First-principles data

At the BEEF-vdW against the same mixture level, Ru2ZrIn in Fm-3m (compare: mixture) shows a ΔE vs. competing-phase mixture (BEEF-vdW) of 26 meV atom⁻¹. According to r²SCAN+rVV10, PdGeS in Pca21 has a V/N of 17.1 A^3/atom. At the PBE level, Be3B8 in P-43m (spin polarization neglected) shows a crystallographic density D_x of 2.47 g cm⁻³, a cohesive energy of the solid of 5.52 eV per atom and a total density of states (TDOS) at E_F of 0.22 per eV per atom. At the r2SCAN level, Na2AuBi in Cmcm shows a crystallographic density D_x of 7.02 g cm⁻³, an energy above the convex hull of competing phases of -34 meV atom⁻¹ and a cohesive energy of the solid of 2.42 eV per atom. At the r²SCAN+D4 level, GeSbI in P3m1 shows a formation energy of -0.04 eV per atom. In the lab, Eu3(BO3)2 (rhombohedral, R-3c) shows a density of 6.31 g/cm³ (single crystal). At the r2SCAN level, Eu3(BO3)2 in R-3m shows a crystallographic density D_x of 6.31 g cm⁻³, an energy above the convex hull of competing phases of 65 meV atom⁻¹, a cohesive energy of the solid of 6.25 eV per atom and a total density of states (TDOS) at E_F of 0.20 per eV per atom. At the r²SCAN+rVV10 level, NbMoO5Cl in Pm shows a formation energy of -2.28 eV per atom. Measurements on ThO2 (Fm-3m) find a highest zone-centre phonon of 466 cm⁻¹ (by Raman spectroscopy, on a single crystal). At the PBEsol, harmonic level, ThO2 in Fm-3m (element: Th) shows a softest optical mode frequency at q = 0 in GGA-PBEsol (negative if unstable) of 280 cm⁻¹, a PBEsol maximum zone-center phonon frequency without the nonanalytic term of 450 cm⁻¹, a lowest cell-doubling zone-boundary phonon frequency from PBEsol (imaginary frequencies given as negative) of 96 cm⁻¹, a PBEsol frequency of the most unstable phonon mode (negative, or 0 if no mode is unstable) of 0 cm⁻¹, an upper edge of the PBEsol phonon spectrum of 586 cm⁻¹ and a mean vibrational frequency calculated with the PBEsol functional of 303 cm⁻¹.